First-principles data

compound	symmetry	functional	volume per atom [Å^3/atom]	lab value
cesium gold carbide (CsAuC2)	P4/mmm	PBEsol+D3(BJ)	28	-
SnGe5Si2	Amm2	HISS	23	-
copper mercury indium telluride (CuHg2InTe4)	Cm	DFT (LDA)	31	-
FeCo2Pb	Fm-3m	r2SCAN+rVV10	14	-
NiSi2	Fm-3m	PET-OMat-S (machine-learned potential)	13	volume 13.17 Å³/atom (diffraction)
Zr-Ag-Zn compound Zr2AgZn	P4/mmm	DFT-PBEsol	18	-
ordered PbS0.4Se0.6	R-3m	DFT (r2SCAN)	28	-
Sr-Ca-Au compound SrCa2Au	P4mm	PET-OMat-S (machine-learned potential)	35	-
tantalum aluminum boride (Ta3AlB8)	P6/mmm	r2SCAN+rVV10	9	-
ordered SnS0.25Te0.75	C2/m	r2SCAN+rVV10	30	-
BaMg3S4	P63/mmc	DFT (r2SCAN)	21	-
MoSi2-type Au2Al	I4/mmm	MACE-MPA-0 (machine-learned potential)	17	-